DFT results

crystal  symmetry  system  theory  result  measured
K3Li3P2  R-3m  -  hybrid DFT (HSE06)  computed minimum vertical band gap 2.016 eV  -
Ba2HfS2Te2  I4/mmm  -  revM06  computed minimum vertical band gap 2.237 eV  -
BaSrO₄  #65  -  DFT (r2SCAN)  computed minimum vertical band gap 3.072 eV  -
Rb2K3AgO2Te  Pmm2  +1% biaxial strain in the (100) plane  hybrid DFT (HSE06)  computed minimum vertical band gap 2.606 eV  -
NaScBi2O6  R3  -  SCAN0  computed minimum vertical band gap 2.673 eV  -
BaMgTl₂Cl₆  #148  -  hybrid DFT (HSE06)  computed minimum vertical band gap 5.293 eV; orientationally averaged effective hole mass (harmonic average) 2.027 m₀; VRH shear modulus G 7.69 GPa; Young's modulus E in the Hill approximation 20.53 GPa; elastic constant C11 35.17 GPa; elastic constant C12 19.33 GPa  -
B₂AsSb  #160  (0001)-plane biaxial strain: +0.8%  GLLB-SC  computed minimum vertical band gap 1.489 eV  -
RbICl₂  #194  -  hybrid DFT (HSE06)  computed minimum vertical band gap 3.433 eV  -
Cs₂Se  #225  -  DFT (r2SCAN)  computed minimum vertical band gap 2.681 eV  -
GaCl  #12  strained +3.6% in shear between [100] and [010]  HSE06+D3  computed minimum vertical band gap 1.464 eV; E_strained − E_unstrained 1.666 meV per atom; shear component of the stress tensor 0.521 GPa  -
HfZr₂GeO₈  #35  -  evGW0@r2SCAN  computed minimum vertical band gap 4.373 eV  -
RbNa₂Bi  #225  -  LC-ωPBE  computed minimum vertical band gap 4.037 eV  -
CuAu-ordered CuInS2  P-4m2  +2% biaxial strain in the (100) plane  TPSSh  computed minimum vertical band gap 0.665 eV; E_strained − E_unstrained 5.377 meV per atom; average of the two in-plane principal stresses (tension taken as positive) 2.369 GPa  unstrained CuInS2 (tetragonal, I-42d): band gap = 1.5 eV (direct)
NaCl-type SrTe  -  -  hybrid DFT (HSE06)  computed minimum vertical band gap 3.295 eV  smallest direct gap = 3.6 eV (optical spectroscopy)
HgPbCl₆  #148  -  hybrid DFT (HSE06)  computed minimum vertical band gap 1.641 eV  -
HfTiO₆  #6  -  DD-r2SCANH  computed minimum vertical band gap 4.889 eV  -